{"compound": "Ruddlesden–Popper Li2SrNb2O7", "space_group": "No. 139", "method": "WC", "remark": "doubtful: it includes the strain energy of another functional's geometry", "energy of formation [eV/atom]": -2.75}
{"compound": "Ge2SSe", "space_group": "No. 31", "experiment": "Ge2SSe (alloy, Pnma): band gap = 1.38 eV (polarised absorption and photoreflectance)", "method": "rVV10", "theoretical band gap [eV]": 1.00}
{"compound": "MoP", "space_group": "No. 187", "system": "under biaxial strain of -2.4% in the (0001) plane", "experiment": "unstrained MoP (hP2, P-6m2): a = 3.23 Å; unstrained MoP (hexagonal, P-6m2): density = 7.34 g/cm³ (298 K)", "method": "DFT-PBEsol", "lattice constant a [Å]": 3.131, "lattice constant c [Å]": 3.226, "density [g/cm³]": 7.695, "mean distance to the nearest neighbour [Å]": 2.423, "shortest distance from Mo to its first shell of neighbours [Å]": 2.423, "longest distance from Mo to its first shell of neighbours [Å]": 2.423}
{"compound": "α-Ti3C2Si", "system": "+0.5% axial strain in the [1-100] direction", "experiment": "unstrained Ti3C2Si (P63/mmc): volume = 12.06 Å³/atom (diffraction)", "method": "PET-OMat-S (machine-learned potential)", "volume [Å³/atom]": 12.1}
{"compound": "TaNbSe5", "space_group": "No. 107", "method": "DFT-PBEsol", "density [g/cm³]": 4.085, "mean distance to the nearest neighbour [Å]": 2.425, "lattice constant a [Å]": 6.762, "lattice constant c [Å]": 11.89, "mean distance from the Se site to its 2 nearest neighbours [Å]": 2.446}
{"compound": "YGaAl2N4", "space_group": "No. 111", "method": "revPBE", "volume [Å³/atom]": 12.9}
{"compound": "cubic BaZrO3", "space_group": "Pm-3m", "system": "+2.4% uniaxial strain along [111]", "method": "rigid-ion Morse (force field)", "lowest optical phonon at the zone centre (negative if imaginary) [cm⁻¹]": 121.8}
{"compound": "WCo7", "space_group": "Pmm2", "system": "+0.5% biaxial strain in the (100) plane", "method": "PET-OMat-S (machine-learned potential)", "energy relative to the unstrained cell [meV/atom]": 0.592, "mean in-plane stress, positive in tension [GPa]": 1.657}
{"compound": "HgZnSe2", "space_group": "P3m1", "system": "on the lattice of HgZnS2", "method": "r2SCAN+D3(BJ)", "theoretical band gap [eV]": 0.71}
{"compound": "SnSi4C2Ge3", "space_group": "No. 8", "system": "+1% axial strain in the [001] direction", "method": "PET-OMat-S (machine-learned potential)", "energy relative to the unstrained cell [meV/atom]": 0.993, "uniaxial stress, positive in tension [GPa]": 1.837}
{"compound": "ScAlO3", "space_group": "No. 140", "method": "DFT-PBE", "remark": "doubtful", "hole mass (harmonic mean over directions) [m_e]": 1.122}
{"compound": "BaZrNi10", "space_group": "No. 191", "method": "DFT-PBE", "lattice constant a [Å]": 4.904, "lattice constant c [Å]": 8.019, "density [g/cm³]": 8.106, "mean distance to the nearest neighbour [Å]": 2.490, "shortest distance from Ni to its first shell of neighbours [Å]": 2.400, "longest distance from Ni to its first shell of neighbours [Å]": 2.832}
{"compound": "MgZnO2", "space_group": "P3m1", "method": "DFT-PBE", "volume [Å³/atom]": 12.3}
{"compound": "Co2Pd", "space_group": "P-3m1", "system": "-3% biaxial strain in the (0001) plane", "method": "MACE-MPA-0 (machine-learned potential)", "energy relative to the unstrained cell [meV/atom]": 32.70, "mean in-plane stress, positive in tension [GPa]": -15.06}
{"compound": "In3Al3N5P", "space_group": "No. 156", "system": "under biaxial strain of +2.4% in the (0001) plane", "method": "DFT-PBEsol", "remark": "doubtful", "energy relative to the unstrained cell [meV/atom]": 5.531}
{"compound": "Al4AsSb3", "space_group": "P-43m", "method": "PBE+D3(BJ)", "bulk modulus [GPa]": 58}